Calculated properties

At the r²SCAN level, CsCrUO6(OH)·H2O [P21/c] shows a cell volume per atom of 15 Å3/atom. In the lab, CsCrUO6(OH)·H2O (P21/c) shows a volume of 15.07 Å³/atom (296 K, diffraction).

According to r2SCAN+rVV10, HfTl2Se3 [P21/m] has a cell volume per atom of 28 Å3/atom. When it is measured, the volume is 27.78 Å³/atom (296 K, diffraction).

At the r²SCAN level, PdCoY2C [P4/mmm] shows a cell volume per atom of 18 Å3/atom.

At the r2SCAN+rVV10 level, C24H20N6O2 [P-1] shows a cell volume per atom of 9 Å3/atom.